DFT results

PBE0 run on ScSbO4 (#82), F at the O position, 6.25% F-doped finished: theoretical HOMO-LUMO energy gap ΔEHL = 2.801 eV, cell spin magnetic moment = 1 Bohr magnetons, maximum spin magnetic moment on a single atom = 0.216 Bohr magnetons
PBE run on TaTi3 (#225) finished: average volume per atom = 17.4 Å3/atom
PBEsol run on 2H-gallium antimonide, (10-10) surface, thickness t = 14.9 Å finished: average nearest-neighbour interatomic distance = 2.624 Å, vertical distance between the film's topmost and bottommost nuclei = 13.01 Å, shortest interatomic distance d_min = 2.569 Å
PBEsol run on Ir7Pt (#65), Co at the Pt position, 1 out of 4 finished: density of electronic states g(E) within roughly 0.4 eV on either side of the Fermi level = 1.024 states/eV per atom, spin polarization around the Fermi energy = 0.01 %, cell spin magnetic moment = 1.564 Bohr magnetons, maximum spin magnetic moment on a single atom = 1.315 Bohr magnetons
PBEsol run on In6Ga4P6SbAs3 (#6) (remark: doubtful: it includes the strain energy of another functional's geometry) finished: E_form = -0.20 eV per atom
r²SCAN run on Lu4Pt2CoNiSb4 (#160) finished: density of electronic states g(E) within roughly 0.4 eV on either side of the Fermi level = 0.328 states/eV per atom
AM05 run on B20 manganese monosilicide (remark: doubtful: it includes the strain energy of another functional's geometry) finished: E_form = -0.60 eV per atom; vs experiment: formation enthalpy -60 kJ/mol, or -0.311 eV/atom
PBE+D3(BJ) run on WSTe (#186), two-dimensional structure, 5 layers thick finished: cleavage energy Ecl = 0.89 J m⁻²
PBE run on ZB gallium arsenide, Sn at the As position, 1 out of 16 (remark: doubtful: it includes the strain energy of another functional's geometry) finished: ΔE_sub = 1.48 eV
HSE06 run on InGa2AlSb4 (#160) finished: theoretical direct gap Eg,dir = 0.584 eV
LAK run on HfSnS2SeTe, sheet (remark: doubtful: it includes the strain energy of another functional's geometry) finished: E_form = -0.83 eV per atom
PBEsol run on NiRh3Cu2Al2 (#42) finished: average volume per atom = 12.7 Å3/atom
PBE0@PBE run on Sr2OS (#166), (11-20) surface, thickness t = 7.8 Å finished: ionisation energy = 5.31 eV
LDA run on SnGeBi4Te8 (#12), two-dimensional structure, 2 layers thick finished: ionisation energy = 5.13 eV
PBEsol run on Hf4CN2 (I-4m2), (100) surface, 6.8 Å film finished: surface energy σ = 1.77 J m⁻²
r²SCAN run on LiPd2Sb (#225) finished: density of electronic states g(E) within roughly 0.2 eV on either side of the Fermi level = 0.392 states/eV per atom, mean Fermi velocity ⟨vF⟩ = 8.397 10⁵ m/s
PBE run on Li4H3ZnN3 (#44), C at the N position (site 1 of 2), 16.7% C-doped finished: cell spin magnetic moment = 1 Bohr magnetons, maximum spin magnetic moment on a single atom = 0.327 Bohr magnetons
PBE+D3(BJ) run on BiSbSeTe2 (#10), two-dimensional structure, 2 layers thick finished: ionisation energy = 4.87 eV
r²SCAN run on FePtNi6 (#123), Ir at the Pt position, 1 out of 4 finished: density of electronic states g(E) within roughly 0.4 eV on either side of the Fermi level = 0.926 states/eV per atom, spin polarization around the Fermi energy = -63.75 %, cell spin magnetic moment = 32.88 Bohr magnetons, maximum spin magnetic moment on a single atom = 3.181 Bohr magnetons
HSE06 run on PtSnS (P213), (001) surface, 6.1 Å film finished: theoretical bandgap = 1.42 eV
PBE run on antimony, film with its surfaces parallel to the (11-20) planes, thickness ~11 Å, As replacing the outermost Sb atoms (remark: doubtful: the k-points may have missed a band edge, or a crossing of bands) finished: electron affinity (EA) = 4.66 eV
PBEsol run on PbCdTe2 (#166), Al at the Pb position, 14.3% Al-doped finished: density of electronic states g(E) within roughly 0.4 eV on either side of the Fermi level = 0.183 states/eV per atom
PBEsol run on L12 Fe3Pd finished: theoretical bandgap = 0.00 eV
BLYP run on cesium hexafluorotitanate (#164), O at the F position, 5.56% O-doped finished: cell spin magnetic moment = 1 Bohr magnetons, maximum spin magnetic moment on a single atom = 0.929 Bohr magnetons
LDA run on alpha-titanium finished: a-axis length = 2.861 Å, length of lattice vector c = 4.527 Å, mass per unit volume = 4.954 g/cm3, average nearest-neighbour interatomic distance = 2.802 Å, shortest interatomic distance d_min = 2.802 Å; vs experiment: a = 2.95, c = 4.7 Å (hcp (A3)), density 4.5 g/cm³ (wire)
WC run on strontium lanthanum gallate (#107), neutral vacant Ga site, 35 atoms/cell finished: cell spin magnetic moment = 3 Bohr magnetons, maximum spin magnetic moment on a single atom = 0.324 Bohr magnetons
LDA run on AlIn2GaAs2P2 (Cmm2) finished: average volume per atom = 23.5 Å3/atom
HSE06@PBE run on Bi2Te3 (R-3m), sheet, 2 layers finished: theoretical bandgap = 0.84 eV; vs experiment: Bi2Te3 (rhombohedral tetradymite, R-3m): band gap 0.14 eV (film, 10 layers, 300 K, ARPES)
LDA run on Mo2Re (#69), (100) surface, thickness t = 4.7 Å finished: density of electronic states g(E) within roughly 0.2 eV on either side of the Fermi level = 1.383 states/eV per atom
PBEsol run on Sn2GeSSe5, In at the Sn position (next to 2 S and 4 Se) in a sheet, 7.14% In-doped (remark: doubtful) finished: cell spin magnetic moment = 0.984 Bohr magnetons
PBE+D3(BJ) run on Sb2SSeI2 (#31), Si at the Sb position (3-fold site), 1 out of 8 finished: cell spin magnetic moment = 1 Bohr magnetons, maximum spin magnetic moment on a single atom = 0.222 Bohr magnetons
vdW-DF-cx run on silver chloride, film with its surfaces parallel to the (001) planes, thickness ~11 Å, Na replacing the outermost Ag atoms finished: ionisation energy = 4.71 eV